Simulation summary

formula; space group; system; method; result; experiment
ordered Ti0.5Hf0.5C; P4/mmm; -; LDA; theoretical band gap E_g 0.00 eV; -
niccolite (AsNi); -; under biaxial strain of +1% in the (0001) plane; r2SCAN; "e-ph resistivity at room temperature (I ∥ ab) 15.15 μΩ·cm; c-axis resistivity due to electron-phonon scattering at room temperature 16.16 μΩ·cm; electron-phonon mass enhancement parameter λ 0.506; electron mean free path at room temperature 6.024 nm"; unstrained AsNi (P63/mmc): resistivity = 34 μΩ cm (powder, 300 K, four-lead)